DFT results

Formula  Space group  System  measured  Functional  Remark  Result
NiFe2Cr2  Fmm2  -  -  MEAM (force field)  without LO-TO splitting  top optical phonon 268 cm-1
Al2Ga  P-3m1  -2.4% biaxial strain in the (0001) plane  -  PBEsol  doubtful  mean Fermi velocity 13.16 10⁵ m/s
NiCu  P-6m2  -  -  r2SCAN  doubtful  density of states within about 0.2 eV of the Fermi level 0.780 states/eV per atom
Sb2S3  -  sheet, +4.8% uniaxial strain along a shortest lattice vector, other dimensions held  -  LDA  -  electron affinity 5.59 eV
ordered InTe0.5Se0.25S0.25  P3m1  -1% biaxial strain in the (0001) plane  -  LDA  -  energy relative to the unstrained cell 1.405 meV/atom; mean in-plane stress, positive in tension -0.743 GPa
HfNbSi2O8  P2  -3.6% uniaxial strain along [100], other dimensions held  -  PBEsol  doubtful: the average over energy may be far from the value at the Fermi level itself, and can even change the other way  density of states within about 0.4 eV of the Fermi level 0.304 states/eV per atom
KH3F4  R-3c  +3% uniaxial strain along [1-100]  unstrained KH3F4 (R-3c): volume 11.86 Å³/atom (diffraction)  PBE  -  volume 12.9 Å³/atom
ordered Ba0.5Ca0.5Ga2O4  Imm2  -1% biaxial strain in the (001) plane  -  HSE06@PBE  -  calculated smallest direct gap 4.905 eV
Li6NCl3  I4/m  on the lattice of Li6NBr3  -  PBE  -  calculated band gap 2.21 eV
Ni2Fe3  C2/m  +1.2% biaxial strain in the (100) plane  -  PBEsol  doubtful: the cells may differ in a second way, such as a distortion that only some of them made, so their differences needn't come from the stated change  density of states within about 0.2 eV of the Fermi level 0.965 states/eV per atom; spin polarisation near the Fermi level -42.27 %; energy relative to the unstrained cell -0.791 meV/atom
PtSb2  P-3m1  -  -  PBE  doubtful  lattice constant a 3.995 Å; lattice constant c 5.314 Å
Ag2LiCl6  P321  -  -  PBEsol  -  density of states within about 0.2 eV of the Fermi level 0.545 states/eV per atom